Q: What does r²SCAN give for Np (P4/nmm, no. 129)?
A: The V/N is 18 A^3/atom.
Experimentally, Np (Pnma) has a volume of 19.22 Å³/atom (diffraction).

Task: estimate the LDA result for SrNbNO2 (I4cm, no. 108).
Answer: V/N 13 A^3/atom

Task: estimate the MACE-MPA-0 (machine-learned potential) result for BaCa2MgSn2O8 (P-3, no. 147).
Answer: V/N 15 A^3/atom

Task: estimate the SG4 result for La4RuCu3 (Pmm2, no. 25).
Answer: V/N 23 A^3/atom